Mo₄S₃Te₅ (No. 6) was studied in PBE0, where its calculated band gap Eg equals 1.74 eV.
intermetallic Au₂CuSn₃ (No. 8) (biaxially strained by -3% in the (010) plane) was studied in DFT-LDA, where its calculated band gap Eg equals 0.00 eV.
A sheet of BiSbTe₃ (biaxially strained in plane by -0.75%) was studied in GLLB-SC, where its calculated band gap Eg equals 1.52 eV.
anatase TiO₂ (No. 141) (biaxially strained by +0.8% in the (100) plane) was studied in DFT-LDA, where its calculated band gap Eg equals 2.05 eV. Measurements on unstrained TiO2 (anatase, I41/amd) find a band gap of 3.2 eV.
tin zinc oxide (SnZn₂O₃) (No. 5) was studied in DFT (PBE), where its calculated band gap Eg equals 0.55 eV.
Within DFT (PBE), lithium oxide (Li₂O) (No. 225) is found to have a calculated band gap Eg of 5.04 eV. In the lab, it shows a band gap of 8.0 eV.
Within DFT (PBE), tungsten fluoride (W₂F₅) (No. 74) (remark: doubtful: a missing or small moment may come from starting with too little spin, or none) is found to have a calculated band gap Eg of 0.00 eV.
TiSn₃S₄Se₄ (No. 8) (+3% [100] uniaxial strain) was studied in HSE06 hybrid DFT, where its calculated band gap Eg equals 0.76 eV.
Within PBE0@PBE, In3Ga3P5As (P3m1) (+1.5% shear strain between [1-100] and [0001]) is found to have a calculated band gap Eg of 1.41 eV.
Within PBE0, potassium lanthanum titanium oxide (KLaTi₂O₆) (No. 123) (strained +1.2% in shear between [100] and [001]) is found to have a calculated band gap Eg of 4.08 eV.
Within DFT (PBEsol), CdSnSeTe (No. 123) is found to have a calculated band gap Eg of 0.00 eV.
3R-MoSSe (R3m) (+2% uniaxial strain along [11-20], other dimensions held) was studied in LDA (VWN), where its calculated band gap Eg equals 0.61 eV. Experimentally, MoSSe (P3m1) has an optical gap of 1.68 eV (film, 1 layer, photoluminescence).